We ran GGA-PBE on a (100)-oriented CoSbO₄ surface (I-4m2) (thickness t = 7.8 Å) and found that its mean distance to the nearest neighbour is 1.915 Å, its distance between the film's outermost nuclei is 6.443 Å and its shortest distance between two atoms is 1.799 Å.
When the (10-10) surface of scandium aluminum oxide ScAl₃O₆ (P-3m1) (thickness t = 8.2 Å) is calculated with HSE, the theoretical smallest direct gap is 4.687 eV.
When an ultrathin sheet of ordered WS₁.₅Te₀.₅ (Pmc2₁) (2-layer stack) is calculated with HSE03 (remark: doubtful), the ionization potential is 4.2 eV.
We ran HSE06@PBE on the (100) surface of monoclinic InGaO3 (C2/m) (12.7 Å film) (remark: doubtful: differences from other cells or methods may come from unequal k-meshes, smearings or other settings) and found that its theoretical smallest direct gap is 3.389 eV. In experiments on bulk InGaO3 (β-Ga2O3 type, C2/m), the band gap is 3.3 eV (approximate).
When a Cu-for-Mn substitution in rubidium manganese sulfide Rb₂MnS₂ (Ibam) (1/6 substitution) is calculated with HSE (remark: not the ground state), the theoretical widest gap near the Fermi level is 1.926 eV, the theoretical gap between filled and empty levels is 0.871 eV, the net spin moment of the cell is 24 μB and the largest spin moment on one atom is 4.301 μB.
We ran rigid-ion Morse (force field) on geikielite (MgTiO3) (R-3) and found that its volume is 11 Å³/atom. When it is measured, the volume is 10.25 Å³/atom (diffraction).
When the silver indium gallium telluride Ag₂InGaTe₄ (I-4) is calculated with DFT-LDA, the lattice constant a is 6.321 Å and the lattice constant c is 12.21 Å.
When the (11-20) surface of gallium aluminum oxide GaAlO₃ (R3c) (thickness t = 9.9 Å) is calculated with PBE+D3, the theoretical smallest direct gap is 2.096 eV. In the lab, GaAlO3 (alloy, R-3c) shows a band gap of 6.45 eV (film, XPS energy-loss onset).
We ran DFT-LDA on an ultrathin sheet of 3R-WS₂ (R3m) (4-layer stack) (remark: doubtful) and found that its ionization potential is 5.1 eV. In experiments on WS2 (R3m), the ionisation energy is 5.74 eV (film, 1 layer).
We ran GGA-PBE on a Pt substitutional in fcc Pd (1/27 substitution) and found that its lattice constant a is 3.944 Å, its mean distance from the doped site to its 12 nearest neighbours is 2.788 Å and its change in volume per atom is 0.062 %.
We ran r2SCAN+rVV10 on Ru substituting for Ga in B2 CoGa (Pm-3m) (1 in 16) and found that its density of states within about 0.4 eV of the Fermi level is 0.481 states/eV per atom, its spin polarisation near the Fermi level is 4.58 %, its net spin moment of the cell is 12.6 μB and its largest spin moment on one atom is 1.666 μB.
We ran r2SCAN+D3(BJ) on a B substitutional in diamond (C) (1/32 substitution) (remark: doubtful: it includes the strain energy of another functional's geometry) and found that its substitution energy is 1.1 eV.
We ran HSE06@PBE on a neutral S monovacancy (site 6 of 7) in ordered SnS₁.₇₅Se₀.₂₅ (Pm) (24 atoms/cell) and found that its theoretical widest gap near the Fermi level is 1.072 eV and its theoretical gap between filled and empty levels is 1.072 eV.
We ran PET-OMAD-S (machine-learned potential) on Al₂NP (P3m1) and found that its elastic constant C44 is 34.07 GPa, its Poisson's ratio (Hill average) is 0.320, its Vickers hardness (empirical estimate) is 6.797 GPa, its longitudinal speed of sound in a polycrystal is 7.872 km/s, its transverse speed of sound in a polycrystal is 4.049 km/s and its elastic Debye temperature is 547.9 K.
We ran GGA-PBEsol on the (11-20) surface of InGa2P2Sb (P3m1) (6.1 Å film) and found that its surface energy is 0.5 J/m2.
We ran GGA-PBEsol on a neutral Ge monovacancy (site 2 of 4) in ordered WGe₀.₈Si₁.₂ (P1) (30 atoms/cell) and found that its density of states within about 0.4 eV of the Fermi level is 0.323 states/eV per atom.
We ran DFT-LDA on ZrSc2Ru3P3 (Amm2) and found that its formation energy is -1.3 eV/atom.
When an ultrathin sheet of ordered In₀.₅Ga₀.₅Se (P3m1) (3-layer stack) is calculated with PBE+D3(BJ) (remark: doubtful), the electron affinity is 4.5 eV.
When a N-for-S substitution in tetragonal PtS (1/16 substitution) is calculated with rSCAN (remark: doubtful: it includes the strain energy of another functional's geometry), the substitution energy is 3.3 eV.
We ran DFT-LDA on a W-for-Nb substitution in yttrium niobium selenide YNbSe₄ (P2/m) (1/4 substitution) and found that its density of states within about 0.4 eV of the Fermi level is 0.325 states/eV per atom.
When pyrochlore La₂Hf₂O₇ is calculated with GGA-PBE, the formation energy is -3.6 eV/atom.
When Y₄AsPS₃ (P-6m2) is calculated with DFT-LDA, the shear modulus (Hill average) is 33.79 GPa, the Young's modulus (Hill average) is 88.17 GPa, the elastic constant C11 is 126.5 GPa, the elastic constant C12 is 69.23 GPa, the elastic constant C13 is 36.28 GPa and the elastic constant C33 is 141.4 GPa.
We ran GGA-PBEsol on wurtzite-derived Zn₃WN₄ and found that its theoretical band gap is 2.5 eV. As measured, Zn3WN4 (Pmn21) has a band gap of 4.0 eV (powder, diffuse reflectance).
When the yttrium scandium aluminum oxide Y₂ScAlO₆ (R-3) is calculated with MACE-MPA-0 (machine-learned potential), the bulk modulus is 143 GPa.